We ran r2SCAN on Li3Au in Fm-3m and found that its V/N is 15 A^3/atom. In the lab, it shows a volume of 15.64 Å³/atom (diffraction).